First-principles data

r2SCAN+U predicts that CeCoInCl6 (No. 34) has a mean atomic volume of 29 Å³ per atom.

r²SCAN predicts that Ca2AlVO6 (No. 88) has a total magnetic moment per atom of 0.0 μB/atom.

r2SCAN+U+rVV10 predicts that CoMoF7 (No. 65) has a mean atomic volume of 12 Å³ per atom.

r²SCAN gives MgIn2SiN4 (No. 11) a mean atomic volume of 13 Å³ per atom.

r²SCAN gives La2Mg3N4 (No. 166) a ρ of 4.90 g/cc, an E_compound − E_competing phases of 71 meV per atom and an E_coh per atom of 4.69 eV per atom.

r²SCAN predicts that FrDy2AlO5 (No. 155) has a mean atomic volume of 16 Å³ per atom.

r2SCAN+rVV10 predicts that Na2BeS2 (No. 72) has a formation energy from the elements of -1.3 eV per atom.

r2SCAN+rVV10 gives GaSnSb (P63mc) a Young modulus of 75 GPa.

r²SCAN gives Mn2Ga2Sn3Si2 (No. 139) a bulk modulus B of 92 GPa.

r²SCAN predicts that a (021) slab of TaW4C5 (No. 38) has a surface energy per unit area of 3.7 J m-2.

r²SCAN predicts that Fe3GaGe2 (No. 191) has a ρ of 7.29 g/cc, an E_compound − E_competing phases of 1 meV per atom, an E_coh per atom of 4.18 eV per atom and a density of states at the Fermi level of 0.30 per eV per atom.

the RPA on formation and cohesion (on r2SCAN's orbitals) predicts that CaSiP2 (No. 122) has an energy of formation from the elements within the RPA of -0.76 eV per atom and a cohesive energy in the random-phase approximation of 3.94 eV per atom.

a photovoltaic cell's simulation (drift-diffusion, with HSE06's gap and AMSET on r2SCAN's bands) predicts that CdZn4Te5 (I-4m2) (light: lamp, lifetime: 1, gap: HSE06, bands: semilocal) has a power conversion efficiency under lamp illumination of 31.0 %, a Voc (lamp illumination) of 0.88 V, a short-circuit responsivity under the lamp spectrum of 448 mA/W and a FF (lamp illumination) of 79 %.

r²SCAN predicts that Sc2NiCu (P21/m) has a ρ of 5.19 g/cc, an E_compound − E_competing phases of 13 meV per atom, an E_coh per atom of 4.51 eV per atom and a density of states at the Fermi level of 0.66 per eV per atom.

r²SCAN gives dicalcium cuprate (No. 71) a ρ of 4.28 g/cc, an E_compound − E_competing phases of -7 meV per atom and an E_coh per atom of 5.18 eV per atom. In the lab, Ca2CuO3 (Immm) shows a density of 4.21 g/cm³ (single crystal, X-ray density).

HSE06 gives alpha-tin(II) sulfide a calculated smallest direct band-gap energy Eg,dir of 1.48 eV and a calculated fundamental gap including spin–orbit effects of 1.16 eV. Experiment gives SnS (Pnma) a smallest direct gap of 1.3 eV (orthorhombic, bulk) and a band gap of 1.16 eV (orthorhombic (GeS-type, Pnma), single crystal, 20 K, x-polarised optical absorption).

r²SCAN predicts that Li23PdTe12 (No. 115) has a total magnetic moment per atom of 0.0 μB/atom.

r2SCAN+rVV10 predicts that Cu2SiO3(SeO3) (P-1) has a formation energy from the elements of -1.5 eV per atom.

r2SCAN+rVV10 gives PtInS4 (P21/m) a total magnetic moment per atom of 0.0 μB/atom.

r²SCAN predicts that NiPd3Se (No. 4) has a bulk modulus B of 150 GPa.

r2SCAN+U+rVV10 predicts that CrC3O6 (No. 15) has a ρ of 2.32 g/cc and an E_compound − E_competing phases of 94 meV per atom.

r2SCAN+rVV10 gives Pm3TlN (No. 221) (remark: 4f levels left out) a calculated electronic band gap of 0.0 eV.

r²SCAN gives HfCrAs (Pnma) a calculated electronic band gap of 0.0 eV.

HSE06 predicts that Sr3Tc2O7 (No. 139) has a maximum atomic magnetic moment μ_max of 1.58 μ_B and a Js of 0.00 T.